Computed values

PBEsol gives Ni3Ag2Cu2 in C2/m (remark: without LO-TO splitting) a top zone-centre optical mode of 249 cm^-1.
r²SCAN predicts that orthorhombic K₂BaIrO₅ in Immm, orthorhombic (remark: doubtful) has a longest Ir bond length in the first coordination shell of 1.948 Å.
HSE06 gives post-perovskite MgGeO3 in Cmcm (at 8 GPa) a calculated minimum direct band gap of 5.256 eV. Experiment gives MgGeO3 (Pbca) at ambient pressure an optical gap of 5.68 eV (polycrystal, 295 K, diffuse reflectance).
HSE06 predicts that TaNb2Mo2W6 in Cm (-2% biaxial strain in the (100) plane) has a density of states within about 0.4 eV of the Fermi energy of 0.354 states/eV per atom, a strain energy of 21.48 meV per atom and a mean biaxial stress (tension positive) of -10.73 GPa.
r²SCAN gives tetragonal CrPtNi₆ in P4/mmm, tetragonal (remark: doubtful: it includes the strain energy of another functional's geometry) an E_f of 0.01 eV/atom.
PBEsol predicts that TaRuCoAl9 in R3 has a net magnetic moment μ of 0.12 μB/atom.
HSE06 gives trigonal IrGe₄ in P3₁21, trigonal a V/N of 17.4 A^3/atom.
PET-MAD-S 1.6+D3(BJ) (machine-learned potential) predicts that triclinic C₁₆H₄Br₄N₄ in P1̄, triclinic (+3.6% biaxial strain in the (100) plane) has a strain energy of 2.800 meV per atom and a mean biaxial stress (tension positive) of 0.683 GPa.